Crystal, Space group, System, Method, Remark, Result, expt.
Cd4Zn2SSe5, "P3m1, no. 156", -, HSE06@PBE, -, calculated widest gap near the Fermi level 1.504 eV; calculated gap between filled and empty levels 1.504 eV, -
La3Al3N2O6, "Cm, no. 8", "neutral Al vacancy defect (VAl) (4-fold site), 28-site supercell", HSEsol, doubtful, calculated widest gap near the Fermi level 1.143 eV, -
NaBiTi2O6, R3, "Sb substituting for Ti (3-fold site), 1 in 8", HSEsol, -, calculated widest gap near the Fermi level 3.315 eV; calculated gap between filled and empty levels 0.263 eV; net spin moment of the cell 1 μB; largest spin moment on one atom 0.176 μB, "undoped Na0.5Bi0.5TiO3 (alloy, R3c): optical gap = 3.03 eV (ceramic, direct-gap Tauc extrapolation, UV-visible Tauc plot)"
ordered In0.25Ga0.75S, "P3m1, no. 156", -, HSE06, -, calculated widest gap near the Fermi level 2.219 eV; calculated gap between filled and empty levels 2.219 eV, -
ordered BiSbSe1.5Te1.5, -, two-dimensional crystal, WC, -, calculated widest gap near the Fermi level 0.812 eV; calculated gap between filled and empty levels 0.812 eV, -
Mg3S2Te, "P3m1, no. 156", -, RPBE+D3, -, calculated widest gap near the Fermi level 1.554 eV; calculated gap between filled and empty levels 1.554 eV, -
ordered Al0.75Ga0.25N, "Pm-3m, no. 221", "neutral antisite Al on the Ga sublattice (AlGa), 32-site supercell", HSE06@PBE, -, calculated widest gap near the Fermi level 3.671 eV; calculated gap between filled and empty levels 3.671 eV, "Al0.75Ga0.25N (alloy, wurtzite, P63mc): band gap = 5.25 eV (film, 300 K, deep-UV photoluminescence)"
ordered Sn0.5Ge0.5O2, "P21/c, no. 14", "neutral O vacancy defect (VO) (next to 1 Ge and 2 Sn), 24-site supercell", PBE, -, calculated widest gap near the Fermi level 0.923 eV; calculated gap between filled and empty levels 0.923 eV, -